tungsten vanadium nitride (WVN) (#160) was studied in GGA-PBEsol (remark: without LO-TO splitting), where its maximum zone-center phonon frequency (no LO-TO splitting) equals 645 cm^-1.

zinc-blende BP (-4.5% biaxial strain in the (111) plane) was studied in GGA-PBEsol (remark: without LO-TO splitting), where its maximum zone-center phonon frequency (no LO-TO splitting) equals 893 cm^-1. In experiments on unstrained BP (zinc blende, F-43m), the highest zone-centre phonon is 794 cm⁻¹ (300 K, Raman scattering).

rock-salt LaTe (Fm-3m) (-3% biaxial strain in the (111) plane) was studied in GGA-PBE (remark: without LO-TO splitting), where its maximum zone-center phonon frequency (no LO-TO splitting) equals 150 cm^-1.

intermetallic RuCoNiAl3 (#99) was studied in GGA-PBEsol (remark: without LO-TO splitting), where its maximum zone-center phonon frequency (no LO-TO splitting) equals 393 cm^-1.

Within GGA-PBEsol, B3 BeSe (-0.75% uniaxial strain along [111]) (remark: without LO-TO splitting) is found to have a maximum zone-center phonon frequency (no LO-TO splitting) of 516 cm^-1. Measurements on BeSe (F-43m) find a highest zone-centre phonon of 501 cm⁻¹ (film, Raman scattering).

AlB2-type ZrB2 (#191) (-1.6% biaxial strain in the (11-20) plane) was studied in GGA-PBEsol (remark: without LO-TO splitting), where its maximum zone-center phonon frequency (no LO-TO splitting) equals 831 cm^-1.

Within GGA-PBEsol, ZrIr2Zn (Fm-3m) (remark: without LO-TO splitting) is found to have a maximum zone-center phonon frequency (no LO-TO splitting) of 218 cm^-1.

galena (PbS) (#225) was studied in GGA-PBEsol (remark: without LO-TO splitting), where its maximum zone-center phonon frequency (no LO-TO splitting) equals 70 cm^-1. Measurements on it find a highest zone-centre phonon of 65.04 cm⁻¹ (300 K, zone-centre TO phonon).

vanadium tantalum carbide (VTaC2) (#187) was studied in GGA-PBEsol (remark: without LO-TO splitting), where its maximum zone-center phonon frequency (no LO-TO splitting) equals 798 cm^-1.

Within PET-OMAD-S (machine-learned potential), Mo3Ni (Pm-3m) (remark: without LO-TO splitting) is found to have a maximum zone-center phonon frequency (no LO-TO splitting) of 243 cm^-1.

hexagonal close-packed Ti (-2.4% biaxial strain in the (0001) plane, other dimensions held) was studied in SevenNet-l3i5 (machine-learned potential) (remark: without LO-TO splitting), where its maximum zone-center phonon frequency (no LO-TO splitting) equals 103 cm^-1.

TiNiSi (F-43m) (at 10 GPa) was studied in GGA-PBEsol (remark: without LO-TO splitting), where its maximum zone-center phonon frequency (no LO-TO splitting) equals 375 cm^-1.

c-BN was studied in GGA-PBE (remark: without LO-TO splitting), where its maximum zone-center phonon frequency (no LO-TO splitting) equals 1026 cm^-1. In experiments on it, the highest zone-centre phonon is 1055 cm⁻¹ (zinc blende, UV Raman).

Within PET-MAD-S 1.6+D3(BJ) (machine-learned potential), AlBNP (#156) (-1% uniaxial strain along [1-100]) (remark: without LO-TO splitting) is found to have a maximum zone-center phonon frequency (no LO-TO splitting) of 812 cm^-1.

Within GGA-PBEsol, indium aluminum antimonide (In2AlSb3) (#119) (remark: without LO-TO splitting) is found to have a maximum zone-center phonon frequency (no LO-TO splitting) of 304 cm^-1.

rhombohedral BaTiO3 (+1% biaxial strain in the (0001) plane) was studied in GGA-PBEsol (remark: without LO-TO splitting), where its maximum zone-center phonon frequency (no LO-TO splitting) equals 515 cm^-1. Experiment gives unstrained BaTiO3 (R3m) a highest zone-centre phonon of 522 cm⁻¹ (single crystal, Raman scattering).